Calculated properties

[DFT (PBEsol)] nickel trialuminide in R-3m, biaxially strained by +1.5% in the (0001) plane (remark: doubtful): mean carrier speed at the Fermi energy = 6.206 10⁵ m/s, E_strain = 3.354 meV atom⁻¹
[PET-OMat-S (machine-learned potential)] Co6PtNi in P-6m2, +1% strain applied along the [11-20] axis: V/N = 11.6 Å^3/atom
[DFT (PBEsol)] BaSrTi2O6 in I4mm, +1% uniaxial strain along [100]: unit-cell parameter c = 7.924 angstrom, density = 5.593 g/cc, mean nearest-neighbour (NN) spacing = 2.089 angstrom, shortest Ba–X distance (X in the first shell) = 2.765 angstrom, first-shell Ba bond distance (max.) = 2.832 angstrom, strain averaged over the two transverse directions = -0.302 %
[GW (G0W0@PBE)] InGaN2 in P3m1, biaxially strained by +0.75% in the (0001) plane: theoretical E_g^dir = 1.095 eV; vs lab value: In0.5Ga0.5N (alloy, wurtzite, P63mc): band gap 1.75 eV (film, 295 K, optical absorption)
[DFT (PBEsol)] MnGa2SiO6 in P-6m2, same cell size and shape as MnGa2GeO6: mean nearest-neighbour (NN) spacing = 1.863 angstrom, average nearest-neighbor distance at the 5-coordinate Si site = 1.793 angstrom
[DFT (PBE)] LiRu6P4 in P-6m2 (remark: without LO-TO splitting): highest optical phonon frequency at Γ = 420 cm⁻¹
[PET-OMAD-S (machine-learned potential)] CaHgGeSb2 in P-6m2, biaxially strained by -0.8% in the (0001) plane: V/N = 29.1 Å^3/atom
[DFT (PBE)] SnSiS2Se2 in C2, +1.5% biaxial strain in the (001) plane: theoretical energy band gap = 1.64 eV
[PET-OMat-S (machine-learned potential)] HfZr3N4 in R-3m, -2.25% uniaxial strain along [0001]: V/N = 11.9 Å^3/atom
[MS2] Zn2SSe in P-4m2: theoretical energy band gap = 2.01 eV
[PW91] Mg3Zn5O8 in P3m1, +4.5% shear, axes [11-20] and [0001]: electron band mass = 0.24 m_e
[PET-OMAD-S (machine-learned potential)] Y2ScNbO7 in Cm, biaxially strained by +2.4% in the (010) plane: V/N = 15.8 Å^3/atom
[DFT (r2SCAN)] TaSi5C6 in P3m1: V/N = 11.0 Å^3/atom
[DFT (PBE)] InGa2N3 in Cm: V/N = 13.3 Å^3/atom
[PET-OMat-S (machine-learned potential)] K2CdSe2O6 in R-3m, biaxially strained by -0.5% in the (0001) plane: E_strain = 0.307 meV atom⁻¹, average in-plane stress (tensile positive) = -0.577 GPa
[WC] LuTaS2Se2, free-standing 2D crystal, biaxially strained in plane by +1%: near-Fermi-level density of states (DOS, window half-width ≈ 0.2 eV) = 0.121 states/eV per atom
[DFT (PBE)] Sr3Ti2SnO9 in P4/mmm, +1.2% strain applied along the [100] axis: E_strain = 1.302 meV atom⁻¹, σ (uniaxial, tension positive) = 2.865 GPa
[MACE-MPA-0 (machine-learned potential)] Cd2Hg2S3Se in R3m: V/N = 27.7 Å^3/atom
[DFT (PBEsol)] α-germanium telluride, biaxially strained by -1.6% in the (0001) plane (remark: without LO-TO splitting): highest optical phonon frequency at Γ = 132 cm⁻¹; vs lab value: unstrained GeTe (rhombohedral ferroelectric, R3m): highest zone-centre phonon 127 cm⁻¹ (Raman scattering)
[DFT (PBEsol)] wurtzite gallium nitride, (0001)-plane biaxial strain: +1.5%, cell clamped out of plane: ε(0) = 11.0; vs lab value: unstrained GaN (wurtzite, P63mc): static permittivity 8.9 (298 K)
[PET-MAD-S 1.6 (machine-learned potential)] rock-salt lanthanum monoselenide in Fm-3m: V/N = 28.4 Å^3/atom; vs lab value: volume 27.60 Å³/atom (diffraction)
[DFT (PBEsol)] SnHf2SiO8 in Pmmm: V/N = 11.3 Å^3/atom
[DFT (PBEsol)] HfZrS4 in P21/m: V/N = 19.5 Å^3/atom
[PET-OMat-S (machine-learned potential)] CeLaCo2Si2 in P4mm, biaxially strained by +1% in the (001) plane: E_strain = 1.980 meV atom⁻¹, average in-plane stress (tensile positive) = 1.481 GPa